Computed values

YScTa₂O₈ (yttrium scandium tantalum oxide) (P2), +1.6% biaxial strain in the (001) plane; GGA-PBEsol (remark: doubtful); direction-averaged hole mass mh (harmonic mean): 2.658 m_e
ScAuC (scandium gold carbide) (P6₃mc); GGA-PBE; direction-averaged hole mass mh (harmonic mean): 0.285 m_e
HfW₄C₅ (hafnium tungsten carbide) (P6̄m2); GGA-PBEsol; E_f: -0.20 eV atom⁻¹
W-Ta compound W₃Ta (P2/m); GGA-PBE; density: 18.39 g/cm³; mean NN distance: 2.771 angstrom; unit-cell edge length a: 2.785 angstrom; cell parameter along the b axis: 4.536 angstrom; lattice constant c: 5.317 angstrom; conventional unit cell angle β: 100.1 °
Ni4GeSi3 (Pm), -1.5% biaxial strain in the (001) plane; GGA-PBE; average volume per atom: 12.4 Å³/atom
HgMn₃Te₄ (mercury manganese telluride) (P3̄m1); r2SCAN+rVV10; magnetic moment per atom: 1.53 μB per atom
lead metaantimonate (P3̄1m), +0.8% biaxial strain in the (10-10) plane; rev-vdW-DF2; me*: 0.39 m_e
Co-Ni-Ag compound Co₂NiAg (P3m1), +0.5% uniaxial strain along [0001]; GGA-PBEsol; density of states N(E) averaged over approximately EF ± 0.2 eV: 1.076 states/eV per atom; spin polarization around the Fermi energy: -69.45 %; largest on-site spin moment: 1.679 μB; E(ε) − E(0): 0.226 meV per atom; uniaxial stress (+ tensile, − compressive): 1.244 GPa
ThBiTe (thorium bismuth telluride) (P4/nmm); AM05; E_f: -0.92 eV atom⁻¹
Zr3Al3C5 (P63/mmc), +2% uniaxial strain along [0001]; GGA-PBEsol; theoretical band-gap energy: 0.00 eV [measured: unstrained Zr3Al3C5 (P63/mmc): band gap 0 eV (metallic, no gap)]
Ta₂TiVC₄ (tantalum titanium vanadium carbide) (Pmmm), -0.8% biaxial strain in the (010) plane; GGA-PBEsol; largest C–ligand distance in the first coordination shell: 2.178 angstrom; strain perpendicular to the (010) plane: 0.265 %
Ge₂InGaTe₅ (P3m1), -1% biaxial strain in the (0001) plane; DFT-LDA (remark: doubtful: the k-mesh, or the interpolation on it, may be too coarse); density of states N(E) averaged over approximately EF ± 0.2 eV: 0.374 states/eV per atom
SnGeSe₄ (P3̄m1), -1.2% uniaxial strain along [0001]; DFT-LDA; theoretical band-gap energy: 0.00 eV
InAlSb₂ (indium aluminum antimonide) (P3m1); r2SCAN+D3(BJ); elastic stiffness constant C33: 106.8 GPa; elastic stiffness constant C44: 21.47 GPa; polycrystalline Poisson's ratio ν (Hill average): 0.278; Vickers hardness (empirical model): 4.045 GPa; polycrystalline longitudinal sound velocity: 4.161 km/s; polycrystalline transverse sound velocity: 2.306 km/s
cadmium telluride; PET-MAD-S 1.6 (machine-learned potential); compression modulus: 37 GPa [measured: bulk modulus 42 GPa (zincblende, powder, high-pressure XRD)]
Ti₂VMoN₄ (titanium vanadium molybdenum nitride) (Cm), +2.4% biaxial strain in the (010) plane; PET-MAD-S 1.6 (machine-learned potential); E(ε) − E(0): 13.47 meV per atom; average of the two in-plane principal stresses (tension taken as positive): 9.215 GPa
Ba2AlAsSe6 (P4/mmm); PET-OMat-S (machine-learned potential); E_f: -0.87 eV atom⁻¹
Ba₂LaNbSe₆ (barium lanthanum niobium selenide) (C2/m); SevenNet-l3i5 (machine-learned potential); E_f: -1.54 eV atom⁻¹
tin monosulfide, freestanding sheet, on the lattice of PbS; HSE06@PBE; theoretical minimum direct band gap: 1.821 eV
HfWSiPd (Pmmm); PET-OMAD-S (machine-learned potential); average volume per atom: 15.6 Å³/atom
AlBN2 (P-6m2); rev-vdW-DF2; average volume per atom: 12.4 Å³/atom
B₇N₆P (I4̄m2); revPBE+D3(BJ); density of states N(E) averaged over approximately EF ± 0.4 eV: 0.029 states/eV per atom
K2SeBr6 (Fm-3m), +1% uniaxial strain along [110]; DFT-LDA; average volume per atom: 28.7 Å³/atom [measured: unstrained K2SeBr6 (Fm-3m): volume 30.91 Å³/atom (diffraction)]
Sn₃Si₂C₃ (P3m1); PET-OMat-S (machine-learned potential); E_f: 0.61 eV atom⁻¹